DFT results

[DFT-r2SCAN] rhombohedral Na3PO4 (space group R3c, rhombohedral): volume = 12.6 Å³ per atom
[r²SCAN+rVV10] tetragonal Li4RhH4 (space group I4/m, tetragonal): magnetization M = 0.00 μ_B/atom
[DFT-r2SCAN] tetragonal Ti4NiH5 (space group P-4m2, tetragonal): mass density = 4.75 g/cm³, energy above the convex hull of competing phases = 23 meV atom⁻¹, atomisation energy per atom = 3.97 eV/atom, DOS(E_F) = 0.52 per eV per atom
[DFT-r2SCAN] B2 FeCo: bulk modulus B = 201 GPa; vs experimental value: bulk modulus 188 GPa (300 K)
[DFT-r2SCAN] rhombohedral HgGe(BO3)2 (space group R-3, rhombohedral): formation energy = -1.90 eV/atom
[r²SCAN+rVV10] orthorhombic SeO2 (space group Pna21, orthorhombic): maximum phonon frequency ω_max at the Gamma point (no NAC) = 987 cm-1, dominant Raman peak position (700–1400 cm⁻¹ window) = 926 cm-1, Raman efficiency of the most intense line between 700 and 1400 cm⁻¹ = 915.8 10⁻⁹ per cm and steradian, combined scattering efficiency of all Raman peaks from 700 to 1400 cm⁻¹ (longitudinal optical phonons omitted) = 990.3 10⁻⁹ per cm and steradian, fraction of the full spectrum's integrated Raman intensity due to the strongest line from 700 to 1400 cm⁻¹ = 36 %
[DFT-r2SCAN] hexagonal UMoB4 (space group P6/mmm, hexagonal): formation energy = -0.55 eV/atom
[r²SCAN+rVV10] monoclinic BaSe2 (space group C2/c, monoclinic): average electron effective mass = 0.30 m₀
[DFT-r2SCAN] monoclinic RbNaSiO3 (space group Pc, monoclinic): hydrostatic piezoelectric strain constant = 0.4 pC/N, maximum shear-mode piezoelectric charge coefficient = 40.5 pC/N
[HSE06 with spin-orbit coupling] trigonal Ge6HBr5 (space group P3m1, trigonal): calculated band gap = 1.07 eV
[DFT-r2SCAN] HfMnB4 (space group Cmmm): largest site-resolved magnetic moment = 1.74 Bohr magnetons, net magnetization = 0.00 T, magnitude of the spin polarisation P at the Fermi energy = 0.0 %, energy of the lowest non-ferromagnetic order relative to the ferromagnetic state = -29 meV per magnetic atom
[DFT-HSE06] trigonal BiTeBr (space group P3m1, trigonal): calculated minimum direct energy gap = 1.62 eV; vs experimental value: smallest direct gap 0.5 eV (295 K, absorption edge)